Relaxed structures from a DFT study of Au on Mo's site in MoTe2 (P63/mmc)

They can include metastable forms and reference structures, such as a clean host or a free molecule. Learned potentials proposed many of the starting structures, and made any amorphous part.

A periodic cell (AuMo17Te36, charge -2, atomic moments summing to 0.9 μB), relaxed in r2SCAN+rVV10 with forces of up to 0.10 eV/Å left:
54
Lattice="10.6266 0 0 5.3133 9.2029 0 0 0 14.1809" pbc="T T T"
Te 5.334 0.961 1.52
Te 12.364 7.2 1.65
Te 10.607 4.148 1.748
Te 8.908 7.187 1.675
Te 1.969 0.997 1.785
Te 8.689 1.04 1.807
Te 3.46 4.07 1.829
Te 7.106 4.093 1.79
Te 5.319 7.16 1.794
Mo 3.857 1.938 3.548
Mo 6.772 1.987 3.548
Mo 5.302 5.095 3.544
Mo 8.877 5.27 3.532
Mo 12.314 5.316 3.532
Mo 10.657 8.243 3.545
Au 10.64 1.174 3.572
Mo 7.239 8.096 3.554
Mo 14.017 8.088 3.554
Te 1.989 0.981 5.331
Te 8.667 1.025 5.312
Te 3.454 4.074 5.254
Te 7.114 4.098 5.29
Te 10.607 4.11 5.287
Te 5.318 7.152 5.308
Te 8.919 7.167 5.412
Te 12.356 7.178 5.437
Te 5.334 0.957 5.574
Te 3.539 2.052 8.842
Te 7.087 2.054 8.849
Te 10.628 2.051 8.839
Te 5.307 5.114 8.829
Te 8.855 5.109 8.825
Te 12.389 5.11 8.827
Te 7.079 8.176 8.838
Te 14.172 8.184 8.833
Te 10.621 8.177 8.859
Mo 1.777 1.025 10.634
Mo 5.314 1.035 10.637
Mo 8.861 1.025 10.634
Mo 3.54 4.099 10.635
Mo 7.085 4.106 10.636
Mo 10.624 4.106 10.639
Mo 8.846 7.146 10.636
Mo 5.311 7.157 10.635
Mo 12.41 7.153 10.632
Te 10.627 2.048 12.432
Te 3.539 2.052 12.431
Te 7.089 2.052 12.426
Te 5.307 5.115 12.441
Te 8.852 5.11 12.447
Te 12.393 5.112 12.442
Te 7.078 8.178 12.431
Te 10.626 8.174 12.413
Te 14.171 8.182 12.432

A periodic cell (AuMo17Te36, charge -3), relaxed in r2SCAN+rVV10:
54
Lattice="10.6266 0 0 5.3133 9.2029 0 0 0 14.1809" pbc="T T T"
Te 5.293 0.935 1.522
Te 1.99 0.935 1.661
Te 8.568 0.97 1.683
Te 5.278 7.126 1.733
Te 8.883 7.101 1.686
Te 12.307 7.115 1.651
Te 3.428 4.067 1.814
Te 7.069 4.111 1.767
Te 10.576 3.982 1.954
Au 10.591 1.179 3.375
Mo 3.768 1.931 3.514
Mo 6.776 2.02 3.512
Mo 5.267 5.098 3.529
Mo 7.178 8.099 3.485
Mo 13.996 8.075 3.496
Mo 10.607 8.203 3.526
Mo 8.825 5.23 3.585
Mo 12.301 5.277 3.578
Te 1.859 1.035 5.224
Te 8.698 1.066 5.209
Te 3.453 4.055 5.264
Te 7.044 4.094 5.302
Te 5.281 7.168 5.272
Te 10.564 4.196 5.431
Te 8.833 7.204 5.379
Te 12.343 7.209 5.413
Te 5.306 0.948 5.496
Te 3.54 2.058 8.814
Te 7.092 2.058 8.823
Te 10.631 2.057 8.823
Te 5.312 5.123 8.807
Te 8.852 5.123 8.795
Te 12.402 5.117 8.795
Te 7.078 8.187 8.812
Te 10.627 8.185 8.835
Te 14.176 8.19 8.807
Mo 1.786 1.025 10.617
Mo 5.315 1.046 10.614
Mo 8.858 1.024 10.616
Mo 3.543 4.103 10.614
Mo 7.09 4.112 10.616
Mo 10.63 4.123 10.607
Mo 5.316 7.169 10.616
Mo 8.842 7.153 10.613
Mo 12.419 7.152 10.61
Te 3.546 2.059 12.413
Te 7.089 2.058 12.41
Te 10.63 2.06 12.407
Te 5.312 5.122 12.421
Te 8.859 5.116 12.426
Te 12.395 5.115 12.421
Te 7.087 8.181 12.416
Te 10.629 8.18 12.392
Te 14.17 8.187 12.416

A periodic cell (AuMo17Te36, charge -1, atomic moments summing to 1.6 μB), relaxed in r2SCAN+rVV10:
54
Lattice="10.6266 0 0 5.3133 9.2029 0 0 0 14.1809" pbc="T T T"
Te 5.332 0.969 1.507
Te 12.359 7.207 1.628
Te 8.917 7.207 1.657
Te 1.983 1.005 1.773
Te 8.656 1.024 1.793
Te 3.477 4.087 1.823
Te 7.112 4.11 1.794
Te 5.322 7.168 1.778
Te 10.63 4.12 1.896
Au 10.635 1.317 3.534
Mo 3.861 1.952 3.541
Mo 6.759 1.993 3.54
Mo 5.305 5.113 3.542
Mo 8.859 5.327 3.543
Mo 12.371 5.369 3.548
Mo 7.221 8.111 3.541
Mo 14.029 8.088 3.542
Mo 10.662 8.252 3.543
Te 10.628 4.124 5.197
Te 1.979 1.005 5.305
Te 8.661 1.031 5.284
Te 3.48 4.086 5.265
Te 7.112 4.109 5.287
Te 5.323 7.169 5.305
Te 8.917 7.211 5.426
Te 12.364 7.219 5.46
Te 5.331 0.973 5.575
Te 3.539 2.065 8.842
Te 7.089 2.067 8.845
Te 10.628 2.058 8.833
Te 5.31 5.126 8.828
Te 8.856 5.121 8.831
Te 12.392 5.121 8.829
Te 7.08 8.189 8.836
Te 14.173 8.196 8.833
Te 10.624 8.192 8.857
Mo 1.774 1.036 10.632
Mo 8.863 1.038 10.632
Mo 5.317 1.051 10.634
Mo 3.542 4.114 10.632
Mo 7.086 4.117 10.633
Mo 10.627 4.109 10.633
Mo 5.313 7.171 10.632
Mo 8.85 7.164 10.633
Mo 12.41 7.166 10.63
Te 3.539 2.065 12.424
Te 7.091 2.066 12.423
Te 10.628 2.058 12.431
Te 5.308 5.128 12.436
Te 8.856 5.121 12.435
Te 12.393 5.122 12.433
Te 7.08 8.19 12.427
Te 10.627 8.189 12.408
Te 14.171 8.195 12.428

A periodic cell (AuMo17Te36, charge -1, atomic moments summing to 1.8 μB), relaxed in r2SCAN+rVV10 with forces of up to 0.14 eV/Å left:
54
Lattice="10.6266 0 0 5.3133 9.2029 0 0 0 14.1809" pbc="T T T"
Te 5.338 0.938 1.548
Te 10.585 4.164 1.732
Te 8.903 7.17 1.676
Te 12.373 7.17 1.662
Te 1.967 1.007 1.776
Te 8.689 1.044 1.791
Te 3.475 4.068 1.822
Te 7.09 4.092 1.772
Te 5.321 7.174 1.79
Mo 3.84 1.939 3.55
Mo 6.802 2.003 3.547
Mo 5.311 5.101 3.543
Mo 8.831 5.258 3.539
Mo 12.334 5.28 3.543
Mo 10.656 8.205 3.545
Au 10.638 1.258 3.562
Mo 7.25 8.12 3.551
Mo 14.029 8.12 3.552
Te 1.982 0.991 5.335
Te 8.674 1.032 5.317
Te 3.477 4.072 5.271
Te 7.094 4.093 5.314
Te 10.59 4.126 5.308
Te 5.321 7.166 5.307
Te 8.908 7.159 5.415
Te 12.369 7.162 5.429
Te 5.34 0.935 5.547
Te 3.54 2.05 8.846
Te 10.626 2.049 8.836
Te 7.085 2.051 8.85
Te 5.308 5.116 8.832
Te 8.855 5.107 8.828
Te 12.39 5.107 8.828
Te 7.08 8.178 8.84
Te 14.17 8.182 8.838
Te 10.623 8.175 8.857
Mo 1.772 1.026 10.634
Mo 5.314 1.029 10.637
Mo 8.862 1.026 10.634
Mo 3.542 4.099 10.633
Mo 7.084 4.103 10.634
Mo 10.626 4.099 10.637
Mo 8.849 7.147 10.635
Mo 5.312 7.159 10.635
Mo 12.408 7.151 10.634
Te 7.088 2.05 12.423
Te 10.626 2.047 12.434
Te 3.539 2.05 12.427
Te 5.307 5.115 12.437
Te 8.852 5.107 12.441
Te 12.393 5.108 12.438
Te 7.08 8.178 12.428
Te 10.625 8.17 12.414
Te 14.169 8.181 12.43

A periodic cell (AuMo17Te36, charge +1, atomic moments summing to 1.6 μB), relaxed in r2SCAN+rVV10:
54
Lattice="10.6266 0 0 5.3133 9.2029 0 0 0 14.1809" pbc="T T T"
Te 5.343 0.965 1.582
Te 12.392 7.226 1.618
Te 7.035 4.115 1.719
Te 10.596 4.249 1.727
Te 8.899 7.218 1.654
Te 1.938 1.034 1.821
Te 8.734 1.087 1.834
Te 3.511 4.082 1.776
Te 5.322 7.219 1.809
Mo 5.304 5.11 3.542
Mo 8.746 5.245 3.476
Mo 12.413 5.327 3.498
Mo 10.669 8.194 3.533
Mo 3.821 1.996 3.559
Mo 6.829 2.064 3.557
Mo 7.254 8.128 3.572
Mo 14.02 8.137 3.561
Au 10.653 1.389 3.668
Te 10.617 4.006 5.043
Te 3.488 4.097 5.292
Te 7.074 4.127 5.328
Te 5.32 7.187 5.312
Te 2.032 0.96 5.385
Te 8.638 1.01 5.353
Te 8.947 7.113 5.403
Te 12.363 7.154 5.44
Te 5.339 0.944 5.521
Te 3.545 2.065 8.847
Te 7.082 2.067 8.848
Te 10.626 2.058 8.828
Te 5.309 5.128 8.836
Te 8.855 5.117 8.843
Te 12.391 5.118 8.841
Te 7.083 8.186 8.839
Te 14.168 8.192 8.837
Te 10.626 8.19 8.857
Mo 1.771 1.039 10.628
Mo 5.317 1.043 10.638
Mo 8.865 1.04 10.628
Mo 3.546 4.112 10.636
Mo 7.08 4.115 10.637
Mo 10.627 4.099 10.638
Mo 5.314 7.173 10.632
Mo 8.854 7.166 10.635
Mo 12.407 7.168 10.635
Te 3.538 2.059 12.424
Te 7.09 2.061 12.422
Te 10.627 2.051 12.43
Te 5.308 5.132 12.434
Te 8.853 5.12 12.432
Te 12.394 5.119 12.429
Te 7.081 8.193 12.424
Te 10.627 8.187 12.413
Te 14.172 8.197 12.425

A periodic cell (AuMo17Te36, charge -3), relaxed in r2SCAN+rVV10:
54
Lattice="10.6266 0 0 5.3133 9.2029 0 0 0 14.1809" pbc="T T T"
Te 5.346 0.982 1.571
Te 10.61 4.239 1.617
Te 8.875 7.239 1.687
Te 12.392 7.246 1.652
Te 3.505 4.088 1.793
Te 7.086 4.125 1.754
Te 5.326 7.206 1.793
Te 1.892 1.074 1.85
Te 8.749 1.098 1.866
Mo 5.313 5.138 3.532
Mo 8.876 5.258 3.47
Mo 12.348 5.3 3.475
Mo 10.65 8.239 3.533
Mo 3.805 1.97 3.555
Mo 6.822 2.057 3.554
Mo 7.217 8.131 3.584
Mo 14.047 8.102 3.575
Au 10.633 1.234 3.714
Te 10.622 3.99 5.089
Te 3.478 4.107 5.253
Te 7.12 4.149 5.288
Te 5.325 7.158 5.34
Te 2.039 0.958 5.411
Te 8.601 0.989 5.388
Te 8.93 7.131 5.372
Te 12.343 7.133 5.405
Te 5.336 0.963 5.536
Te 3.547 2.069 8.835
Te 7.083 2.071 8.845
Te 10.63 2.071 8.834
Te 5.309 5.128 8.813
Te 8.861 5.119 8.815
Te 12.387 5.121 8.823
Te 7.085 8.182 8.835
Te 14.169 8.194 8.827
Te 10.623 8.188 8.852
Mo 1.785 1.043 10.624
Mo 8.859 1.045 10.626
Mo 5.311 1.051 10.634
Mo 3.546 4.112 10.629
Mo 7.085 4.125 10.629
Mo 10.617 4.125 10.644
Mo 8.853 7.148 10.633
Mo 5.312 7.163 10.628
Mo 12.41 7.163 10.63
Te 3.541 2.066 12.431
Te 7.089 2.068 12.425
Te 10.629 2.061 12.425
Te 5.307 5.131 12.443
Te 12.399 5.126 12.442
Te 7.081 8.193 12.419
Te 10.628 8.188 12.416
Te 14.174 8.2 12.425
Te 8.846 5.125 12.457

A periodic cell (AuMo17Te36, atomic moments summing to 0.9 μB), relaxed in r2SCAN+rVV10 with forces of up to 0.15 eV/Å left:
54
Lattice="10.6266 0 0 5.3133 9.2029 0 0 0 14.1809" pbc="T T T"
Te 5.323 0.969 1.52
Te 8.914 7.225 1.617
Te 12.353 7.225 1.595
Te 3.487 4.059 1.812
Te 7.124 4.076 1.799
Te 10.629 4.226 1.836
Te 5.326 7.124 1.754
Te 1.885 0.965 1.859
Te 8.751 0.966 1.886
Mo 3.832 1.921 3.542
Mo 6.777 1.953 3.541
Au 10.642 2.076 3.543
Mo 5.311 5.095 3.541
Mo 8.839 5.368 3.545
Mo 12.413 5.377 3.541
Mo 7.188 8.019 3.539
Mo 14.052 7.981 3.542
Mo 10.651 8.245 3.542
Te 1.888 0.967 5.227
Te 8.749 0.969 5.2
Te 3.488 4.059 5.272
Te 7.124 4.077 5.285
Te 10.63 4.234 5.251
Te 5.325 7.125 5.329
Te 8.911 7.236 5.465
Te 12.353 7.227 5.49
Te 5.324 0.971 5.564
Te 3.535 2.046 8.839
Te 7.09 2.049 8.843
Te 10.626 2.045 8.829
Te 5.311 5.106 8.828
Te 8.853 5.109 8.838
Te 12.398 5.109 8.836
Te 7.076 8.178 8.839
Te 14.176 8.182 8.838
Te 10.624 8.181 8.859
Mo 1.768 1.026 10.632
Mo 5.316 1.036 10.633
Mo 8.866 1.028 10.632
Mo 3.547 4.095 10.632
Mo 7.083 4.097 10.633
Mo 10.629 4.091 10.63
Mo 5.315 7.15 10.632
Mo 8.849 7.157 10.632
Mo 12.409 7.157 10.63
Te 3.535 2.047 12.424
Te 7.091 2.048 12.425
Te 10.626 2.046 12.433
Te 5.31 5.108 12.436
Te 8.854 5.108 12.425
Te 12.398 5.109 12.425
Te 7.077 8.18 12.424
Te 10.627 8.179 12.406
Te 14.175 8.181 12.423

A periodic cell (AuMo37Te76, charge -1, atomic moments summing to 1.8 μB), relaxed in r2SCAN+rVV10:
114
Lattice="-12.3977 -9.2029 0 -14.1688 6.1353 0 -7.0844 0 -14.1809" pbc="T T T"
Te -19.484 -4.882 -12.607
Te -28.237 -2.118 -12.504
Te -21.257 -1.943 -12.506
Te -17.707 -1.938 -12.54
Te -12.458 0.962 -12.495
Te -17.67 4.077 -12.452
Te -26.543 -5.15 -12.42
Te -15.977 -5.159 -12.392
Te -23.023 -5.135 -12.444
Te -14.19 -2.07 -12.424
Te -10.662 -2.07 -12.437
Te -24.755 -2.042 -12.439
Te -26.569 0.993 -12.438
Te -15.947 1.023 -12.442
Te -23.025 1.057 -12.438
Te -19.492 1.066 -12.429
Te -21.251 4.129 -12.367
Te -17.612 -8.166 -12.301
Te -8.927 1.049 -12.293
Mo -24.773 -4.089 -10.655
Mo -21.283 -3.951 -10.732
Mo -17.735 -3.889 -10.722
Mo -19.463 -1.007 -10.667
Mo -15.68 -7.267 -10.611
Mo -28.31 -4.11 -10.628
Mo -14.161 -4.117 -10.648
Mo -26.547 -1.062 -10.642
Mo -8.964 -1.106 -10.577
Mo -22.998 -0.977 -10.645
Mo -15.977 -1.021 -10.647
Mo -12.418 -1.03 -10.628
Mo -24.818 2.026 -10.631
Mo -14.16 1.982 -10.639
Mo -10.845 2.008 -10.617
Mo -21.269 2.056 -10.618
Mo -17.696 2.054 -10.636
Mo -19.359 5.014 -10.576
Au -19.464 -7.881 -10.416
Te -19.479 -5.217 -9.117
Te -22.972 -5.093 -8.893
Te -16.017 -5.123 -8.928
Te -24.745 -2.052 -8.854
Te -14.209 -2.079 -8.856
Te -19.481 1.022 -8.852
Te -14.118 4.053 -8.861
Te -12.417 -5.151 -8.842
Te -10.709 -2.114 -8.79
Te -21.228 -2.024 -8.847
Te -17.735 -2.016 -8.81
Te -9.102 0.937 -8.752
Te -23.031 1.027 -8.825
Te -15.949 1 -8.841
Te -12.486 0.963 -8.759
Te -17.622 4.022 -8.78
Te -21.251 4.082 -8.812
Te -17.437 -8.289 -8.747
Te -28.198 -2.12 -8.75
Te -19.479 -7.159 -5.357
Te -21.251 -4.089 -5.354
Te -17.714 -4.09 -5.356
Te -15.931 -7.154 -5.339
Te -12.394 -7.15 -5.332
Te -24.797 -4.087 -5.341
Te -14.17 -4.087 -5.342
Te -10.631 -4.094 -5.334
Te -23.025 -1.025 -5.342
Te -19.484 -1.019 -5.345
Te -15.938 -1.02 -5.341
Te -12.4 -1.026 -5.334
Te -8.858 -1.029 -5.342
Te -5.308 -1.03 -5.341
Te -21.255 2.04 -5.344
Te -17.71 2.043 -5.337
Te -14.173 2.052 -5.335
Te -10.632 2.051 -5.34
Te -15.934 5.111 -5.334
Mo -19.481 -5.113 -3.556
Mo -17.712 -2.046 -3.551
Mo -8.853 1.024 -3.554
Mo -5.313 1.021 -3.551
Mo -14.165 -8.18 -3.541
Mo -23.023 -5.107 -3.545
Mo -15.944 -5.106 -3.548
Mo -12.402 -5.105 -3.532
Mo -8.855 -5.116 -3.544
Mo -7.083 -2.05 -3.547
Mo -24.794 -2.046 -3.541
Mo -21.252 -2.048 -3.547
Mo -14.173 -2.047 -3.54
Mo -10.625 -2.047 -3.54
Mo -19.484 1.024 -3.543
Mo -15.94 1.025 -3.539
Mo -12.401 1.026 -3.543
Mo -17.706 4.089 -3.54
Mo -14.165 4.094 -3.535
Te -15.941 -7.155 -1.751
Te -21.247 -4.094 -1.753
Te -17.716 -4.089 -1.752
Te -19.48 -1.023 -1.752
Te -8.85 -1.018 -1.753
Te -5.315 -1.023 -1.752
Te -10.624 2.046 -1.752
Te -7.084 2.047 -1.758
Te -12.396 -7.156 -1.741
Te -24.791 -4.087 -1.739
Te -14.178 -4.088 -1.737
Te -10.622 -4.09 -1.737
Te -7.087 -4.092 -1.744
Te -23.023 -1.027 -1.744
Te -15.947 -1.023 -1.748
Te -12.4 -1.019 -1.746
Te -17.713 2.045 -1.744
Te -14.168 2.048 -1.739
Te -15.939 5.117 -1.737

A periodic cell (AuMo37Te76, charge +1, atomic moments summing to 1.8 μB), relaxed in r2SCAN+rVV10:
114
Lattice="-12.3977 -9.2029 0 -14.1688 6.1353 0 -7.0844 0 -14.1809" pbc="T T T"
Te -23.08 -5.105 -12.452
Te -28.28 -2.107 -12.497
Te -10.71 -2.085 -12.494
Te -21.277 -1.995 -12.48
Te -17.744 -2.01 -12.505
Te -12.46 0.975 -12.494
Te -17.658 4.028 -12.502
Te -17.595 -8.279 -12.351
Te -26.577 -5.149 -12.408
Te -15.969 -5.139 -12.421
Te -14.202 -2.067 -12.411
Te -24.797 -2.041 -12.425
Te -26.587 1 -12.431
Te -23.055 1.034 -12.44
Te -19.507 1.016 -12.408
Te -15.963 0.989 -12.435
Te -21.276 4.095 -12.42
Te -19.534 -5.041 -12.315
Te -8.982 0.981 -12.332
Au -19.456 -7.234 -10.637
Mo -15.751 -7.212 -10.636
Mo -28.372 -4.108 -10.636
Mo -24.805 -4.09 -10.636
Mo -14.183 -4.123 -10.635
Mo -21.412 -3.958 -10.637
Mo -17.672 -3.939 -10.636
Mo -9 -1.17 -10.635
Mo -26.59 -1.054 -10.636
Mo -19.489 -1.064 -10.636
Mo -16.011 -1.05 -10.635
Mo -23.016 -0.993 -10.636
Mo -12.405 -1.024 -10.634
Mo -21.297 2.048 -10.635
Mo -17.703 2.049 -10.635
Mo -14.18 1.969 -10.636
Mo -24.831 2.051 -10.634
Mo -10.845 2.079 -10.636
Mo -19.365 4.934 -10.636
Te -19.533 -5.04 -8.958
Te -17.596 -8.276 -8.921
Te -15.97 -5.138 -8.851
Te -14.203 -2.067 -8.856
Te -19.507 1.017 -8.862
Te -8.98 0.984 -8.939
Te -21.275 4.097 -8.85
Te -14.178 4.054 -8.865
Te -23.078 -5.103 -8.821
Te -12.418 -5.138 -8.838
Te -28.281 -2.108 -8.774
Te -10.71 -2.085 -8.774
Te -24.797 -2.042 -8.847
Te -21.276 -1.996 -8.792
Te -17.745 -2.01 -8.765
Te -23.053 1.034 -8.83
Te -15.962 0.989 -8.836
Te -12.46 0.977 -8.778
Te -17.658 4.029 -8.768
Te -19.48 -7.158 -5.351
Te -15.938 -7.157 -5.341
Te -12.396 -7.156 -5.339
Te -24.799 -4.087 -5.341
Te -21.252 -4.088 -5.347
Te -17.711 -4.09 -5.346
Te -14.169 -4.088 -5.34
Te -10.627 -4.092 -5.337
Te -23.027 -1.02 -5.338
Te -19.483 -1.017 -5.341
Te -15.936 -1.02 -5.339
Te -12.401 -1.025 -5.338
Te -8.858 -1.02 -5.348
Te -5.31 -1.02 -5.345
Te -21.256 2.044 -5.345
Te -17.711 2.044 -5.339
Te -10.626 2.046 -5.347
Te -14.171 2.052 -5.339
Te -15.936 5.112 -5.335
Mo -19.481 -5.114 -3.551
Mo -7.086 -2.045 -3.552
Mo -8.853 1.025 -3.551
Mo -14.167 -8.178 -3.543
Mo -23.025 -5.112 -3.549
Mo -15.94 -5.111 -3.545
Mo -12.399 -5.114 -3.542
Mo -8.855 -5.112 -3.541
Mo -24.797 -2.044 -3.541
Mo -21.253 -2.044 -3.547
Mo -17.711 -2.044 -3.548
Mo -14.17 -2.047 -3.54
Mo -10.626 -2.044 -3.545
Mo -19.484 1.026 -3.545
Mo -15.938 1.025 -3.542
Mo -12.398 1.025 -3.549
Mo -5.315 1.025 -3.547
Mo -17.71 4.092 -3.544
Mo -14.167 4.093 -3.538
Te -21.25 -4.092 -1.756
Te -17.714 -4.089 -1.75
Te -19.481 -1.02 -1.752
Te -12.397 -1.018 -1.751
Te -8.852 -1.02 -1.755
Te -5.318 -1.022 -1.755
Te -10.625 2.044 -1.755
Te -7.086 2.048 -1.752
Te -15.941 -7.156 -1.749
Te -12.397 -7.157 -1.742
Te -24.791 -4.089 -1.745
Te -14.168 -4.093 -1.743
Te -10.628 -4.09 -1.745
Te -7.084 -4.086 -1.747
Te -23.024 -1.024 -1.746
Te -15.943 -1.021 -1.747
Te -17.712 2.046 -1.749
Te -14.166 2.046 -1.744
Te -15.942 5.117 -1.743

A periodic cell (AuMo37Te76, charge +1, atomic moments summing to 1.8 μB), relaxed in r2SCAN+rVV10:
114
Lattice="-12.3977 -9.2029 0 -14.1688 6.1353 0 -7.0844 0 -14.1809" pbc="T T T"
Te -28.262 -2.113 -12.504
Te -10.715 -2.088 -12.481
Te -21.265 -1.988 -12.498
Te -17.741 -1.991 -12.518
Te -12.487 0.963 -12.508
Te -17.676 4.049 -12.494
Te -26.576 -5.15 -12.417
Te -23.054 -5.125 -12.426
Te -15.973 -5.142 -12.407
Te -24.791 -2.059 -12.429
Te -14.212 -2.07 -12.415
Te -26.59 0.991 -12.433
Te -23.056 1.025 -12.435
Te -19.51 1.023 -12.414
Te -15.97 1.003 -12.431
Te -21.283 4.089 -12.436
Te -17.596 -8.247 -12.34
Te -19.506 -5.029 -12.328
Te -8.99 0.974 -12.337
Au -19.492 -7.214 -10.636
Mo -15.73 -7.232 -10.635
Mo -28.364 -4.108 -10.636
Mo -24.808 -4.101 -10.637
Mo -14.184 -4.121 -10.634
Mo -21.365 -3.926 -10.638
Mo -17.676 -3.901 -10.637
Mo -8.976 -1.172 -10.635
Mo -26.577 -1.064 -10.635
Mo -19.489 -1.053 -10.638
Mo -23.008 -1.015 -10.637
Mo -16.013 -1.045 -10.635
Mo -12.423 -1.024 -10.634
Mo -24.834 2.039 -10.636
Mo -14.18 1.979 -10.636
Mo -10.869 2.012 -10.635
Mo -21.297 2.051 -10.637
Mo -17.718 2.058 -10.637
Mo -19.407 4.947 -10.636
Te -17.598 -8.248 -8.931
Te -15.974 -5.142 -8.864
Te -19.507 -5.027 -8.948
Te -14.21 -2.069 -8.854
Te -19.509 1.022 -8.861
Te -8.99 0.975 -8.935
Te -14.177 4.054 -8.857
Te -23.053 -5.123 -8.846
Te -12.419 -5.146 -8.837
Te -28.262 -2.116 -8.768
Te -24.787 -2.06 -8.844
Te -10.713 -2.09 -8.79
Te -21.264 -1.989 -8.779
Te -17.742 -1.991 -8.755
Te -23.053 1.023 -8.838
Te -15.969 1.004 -8.84
Te -12.487 0.964 -8.761
Te -17.675 4.046 -8.778
Te -21.281 4.087 -8.838
Te -19.478 -7.157 -5.349
Te -15.938 -7.158 -5.34
Te -12.395 -7.157 -5.337
Te -24.798 -4.087 -5.34
Te -21.25 -4.089 -5.345
Te -17.709 -4.091 -5.345
Te -14.169 -4.089 -5.34
Te -10.628 -4.094 -5.337
Te -23.027 -1.021 -5.336
Te -19.483 -1.018 -5.339
Te -15.936 -1.02 -5.338
Te -12.401 -1.027 -5.337
Te -8.859 -1.02 -5.347
Te -5.311 -1.019 -5.343
Te -21.256 2.043 -5.342
Te -17.711 2.045 -5.34
Te -10.625 2.046 -5.35
Te -14.172 2.053 -5.339
Te -15.937 5.111 -5.335
Mo -7.086 -2.045 -3.552
Mo -12.398 1.027 -3.551
Mo -8.853 1.026 -3.552
Mo -14.167 -8.178 -3.543
Mo -23.024 -5.112 -3.549
Mo -19.478 -5.114 -3.549
Mo -15.94 -5.111 -3.544
Mo -12.399 -5.113 -3.542
Mo -8.856 -5.112 -3.54
Mo -24.796 -2.044 -3.54
Mo -21.253 -2.044 -3.545
Mo -17.71 -2.045 -3.547
Mo -14.17 -2.046 -3.54
Mo -10.626 -2.045 -3.545
Mo -19.484 1.027 -3.544
Mo -15.939 1.026 -3.543
Mo -5.315 1.025 -3.545
Mo -17.711 4.091 -3.544
Mo -14.167 4.094 -3.537
Te -21.25 -4.094 -1.756
Te -19.479 -1.021 -1.751
Te -12.396 -1.017 -1.753
Te -8.852 -1.019 -1.755
Te -5.318 -1.024 -1.755
Te -10.626 2.044 -1.756
Te -7.086 2.047 -1.752
Te -15.94 -7.157 -1.748
Te -12.397 -7.158 -1.743
Te -24.79 -4.09 -1.744
Te -17.711 -4.09 -1.749
Te -14.168 -4.093 -1.743
Te -10.629 -4.09 -1.745
Te -7.085 -4.086 -1.747
Te -23.024 -1.025 -1.743
Te -15.943 -1.021 -1.748
Te -17.712 2.046 -1.748
Te -14.166 2.045 -1.746
Te -15.942 5.117 -1.744

A periodic cell (AuMo37Te76, charge +3), relaxed in r2SCAN+rVV10:
114
Lattice="-12.3977 -9.2029 0 -14.1688 6.1353 0 -7.0844 0 -14.1809" pbc="T T T"
Te -23.067 -5.068 -12.472
Te -28.287 -2.056 -12.479
Te -21.27 -1.953 -12.498
Te -17.721 -1.975 -12.497
Te -10.682 -2.037 -12.529
Te -12.435 1.013 -12.511
Te -21.266 4.096 -12.465
Te -17.66 4.064 -12.51
Te -17.593 -8.29 -12.388
Te -26.572 -5.115 -12.401
Te -15.967 -5.104 -12.435
Te -19.547 -4.949 -12.359
Te -24.803 -2.014 -12.437
Te -14.171 -2.026 -12.402
Te -19.494 1.05 -12.399
Te -15.946 1.029 -12.44
Te -26.575 1.051 -12.433
Te -23.058 1.054 -12.431
Te -8.909 1.026 -12.242
Mo -15.809 -7.173 -10.638
Au -19.268 -7.055 -10.639
Mo -28.383 -4.074 -10.636
Mo -24.781 -4.056 -10.636
Mo -14.183 -4.095 -10.635
Mo -21.425 -3.905 -10.638
Mo -17.68 -3.928 -10.637
Mo -8.958 -1.211 -10.638
Mo -26.575 -1.005 -10.635
Mo -23.019 -0.999 -10.637
Mo -19.486 -1.047 -10.637
Mo -15.991 -1.005 -10.636
Mo -12.344 -0.972 -10.636
Mo -14.153 1.992 -10.636
Mo -24.817 2.128 -10.636
Mo -21.301 2.094 -10.638
Mo -17.682 2.1 -10.636
Mo -10.847 2.128 -10.637
Mo -19.412 4.918 -10.639
Te -8.908 1.026 -9.036
Te -17.595 -8.29 -8.891
Te -19.548 -4.95 -8.918
Te -14.171 -2.025 -8.869
Te -19.495 1.051 -8.875
Te -14.174 4.089 -8.871
Te -23.065 -5.068 -8.802
Te -15.969 -5.106 -8.838
Te -12.405 -5.084 -8.836
Te -28.289 -2.054 -8.794
Te -24.802 -2.013 -8.835
Te -21.269 -1.955 -8.777
Te -17.722 -1.976 -8.775
Te -15.946 1.029 -8.833
Te -12.433 1.015 -8.761
Te -23.055 1.056 -8.843
Te -21.265 4.097 -8.812
Te -17.663 4.065 -8.763
Te -10.68 -2.036 -8.744
Te -19.481 -7.16 -5.349
Te -15.939 -7.159 -5.343
Te -12.395 -7.157 -5.341
Te -24.799 -4.089 -5.338
Te -21.252 -4.088 -5.344
Te -17.712 -4.09 -5.346
Te -14.17 -4.089 -5.34
Te -10.628 -4.095 -5.334
Te -23.028 -1.021 -5.336
Te -19.484 -1.017 -5.338
Te -15.938 -1.022 -5.341
Te -12.402 -1.026 -5.335
Te -8.858 -1.017 -5.346
Te -5.313 -1.023 -5.338
Te -21.259 2.042 -5.343
Te -17.713 2.044 -5.34
Te -14.172 2.05 -5.341
Te -10.619 2.042 -5.349
Te -15.937 5.111 -5.337
Mo -19.48 -5.117 -3.551
Mo -12.396 1.028 -3.551
Mo -14.165 -8.179 -3.547
Mo -23.022 -5.116 -3.549
Mo -15.942 -5.112 -3.546
Mo -12.401 -5.116 -3.541
Mo -8.856 -5.114 -3.538
Mo -24.798 -2.043 -3.54
Mo -21.256 -2.046 -3.545
Mo -17.711 -2.045 -3.548
Mo -14.173 -2.047 -3.541
Mo -10.625 -2.044 -3.545
Mo -7.091 -2.049 -3.549
Mo -19.486 1.029 -3.544
Mo -15.94 1.022 -3.545
Mo -8.852 1.023 -3.546
Mo -5.314 1.026 -3.546
Mo -17.708 4.091 -3.543
Mo -14.171 4.088 -3.54
Te -24.792 -4.093 -1.751
Te -21.25 -4.094 -1.756
Te -17.715 -4.09 -1.752
Te -19.482 -1.02 -1.752
Te -12.398 -1.017 -1.755
Te -8.854 -1.022 -1.751
Te -5.319 -1.024 -1.757
Te -10.626 2.043 -1.753
Te -7.084 2.047 -1.75
Te -15.936 -7.159 -1.75
Te -12.399 -7.159 -1.741
Te -14.171 -4.092 -1.746
Te -10.631 -4.089 -1.745
Te -7.087 -4.088 -1.744
Te -23.025 -1.027 -1.742
Te -15.945 -1.021 -1.748
Te -17.711 2.045 -1.749
Te -14.168 2.043 -1.747
Te -15.941 5.12 -1.746
